* ordered Mg0.5Cd0.5S [P3m1]: HSE06@PBE calculated minimum direct band gap 2.851 eV
* Ge7Si6Sn [C2]: HSE06@PBE calculated minimum direct band gap 1.448 eV
* 1:2 ordered perovskite Ba3MgNb2O9, -3.6% [0001] uniaxial strain, lateral dimensions fixed: r2SCAN+rVV10 calculated minimum direct band gap 3.294 eV
* GeSi3O8 [P3], +1.2% biaxial strain in the (0001) plane: WC calculated minimum direct band gap 4.784 eV
* O6Pb2ScTa [Pmm2], uniaxial strain ∥ [001]: -1%: PBEsol calculated minimum direct band gap 2.633 eV
* AlGa2LuO6 [R3]: LDA (VWN) calculated minimum direct band gap 3.595 eV
* Hf3N8Si3 [R3], in the Hf3Ge3N8 lattice: PBE0@PBE calculated minimum direct band gap 3.951 eV
* AsF2KPb2 [P-6m2], under 2 GPa: PBEsol (remark: doubtful: the gap is so narrow that the bands may be crossed or inverted) calculated minimum direct band gap 1.066 eV
* As2Ga3P [Cmc2_1], in the Al3PAs2 lattice: optB86b-vdW calculated minimum direct band gap 0.784 eV
* CdCu2HfO4 [C2/m], ε_biax = +3% in the (001) plane, all other strains zero: PBE calculated minimum direct band gap 1.089 eV
* HfPtS2Se2, free-standing 2D crystal, biaxial strain ε∥ = +0.8%: PBE0@PBE calculated minimum direct band gap 2.445 eV
* CuAu-ordered AlGaN2 [P-4m2], +1% biaxial strain in the (001) plane: LDA calculated minimum direct band gap 2.925 eV
* low quartz (O2Si), under biaxial strain of -1% in the (0001) plane: HSE06@PBE calculated minimum direct band gap 8.030 eV [measured: unstrained O2Si (P42/mnm): optical gap = 8.75 eV (single crystal, 290 K, optical absorption threshold)]
* RbS2Y [R-3m], under biaxial strain of -1% in the (11-20) plane: HSE06@PBE calculated minimum direct band gap 4.058 eV
* Pb3SSeTe [P3m1]: HSE06 calculated minimum direct band gap 0.876 eV
* Ba2O6TiZr [Fm-3m], +3% [001] uniaxial strain, lateral dimensions fixed: HSE06 calculated minimum direct band gap 3.803 eV
* MoTe2, free-standing 2D crystal: SCAN calculated minimum direct band gap 1.250 eV
* Li4NH [I41/a]: PW91 calculated minimum direct band gap 2.388 eV
* rutile (O2Ti): r2SCANh calculated minimum direct band gap 3.020 eV [measured: smallest direct gap = 3.2 eV (rutile)]
* SrCO3 [R-3c], on the lattice of CaCO3: GLLB-SC calculated minimum direct band gap 8.588 eV
* In2S3 [R-3c], +1.5% biaxial strain in the (11-20) plane: PBE calculated minimum direct band gap 0.571 eV [measured: unstrained In2S3 (β, I41/amd): smallest direct gap = 2.03 eV (300 K, optical)]
* cubic BaO3Ti, under biaxial strain of +1.6% in the (001) plane: r2SCANh calculated minimum direct band gap 2.983 eV [measured: unstrained BaO3Ti (Pm-3m): band gap = 3.41 eV (thermal gap from high-temperature equilibrium conductivity (above 600 C), conductivity minimum vs PO2)]
* GeN4Si2 [Pm], uniaxial strain ∥ [010]: +3%: GFN1-xTB (tight binding) calculated minimum direct band gap 4.085 eV
* Nb2Pd3S8 [Pbam], in the Pd3Nb2Se8 lattice: PBE0@PBE calculated minimum direct band gap 2.536 eV